DFT results

According to r2SCAN meta-GGA, Cs2PdCl4F [Amm2] has a calculated VBM–CBM gap of 0.00 eV.
At the HSE06 hybrid DFT level, RaHI [P4/nmm] shows a calculated VBM–CBM gap of 3.83 eV.
At the GW (G0W0@r2SCAN) level, TaNbO4Cl2 [P21/m] (start: r²SCAN) shows a calculated VBM–CBM gap of 3.86 eV.
At the r2SCAN+rVV10 level, sodium tin phosphide (NaSnP) [R3m] shows a calculated VBM–CBM gap of 0.93 eV. In the lab, NaSnP (P63mc) shows an optical gap of 0.95 eV (from a Tauc plot for an indirect gap, at an unstated temperature, by diffuse reflectance).
At the HSE06 hybrid DFT level, Rb2Al2Sb2O7 [P-3m1] shows a calculated VBM–CBM gap of 4.64 eV.
According to GW (G0W0@r2SCAN), TlCl (thallium(I) chloride) [Cmcm] (start: r²SCAN) has a calculated VBM–CBM gap of 3.95 eV. In the lab, TlCl (CsCl structure, Pm-3m) shows a band gap of 3.25 eV (4.2 K, indirect, X6+ to R6-).
According to HSE06 hybrid DFT, scandium rhodium oxide (ScRhO3) [R-3] has a calculated VBM–CBM gap of 3.46 eV.
At the r2SCAN meta-GGA level, ThMn2Al2Si [Cmmm] shows a calculated VBM–CBM gap of 0.00 eV.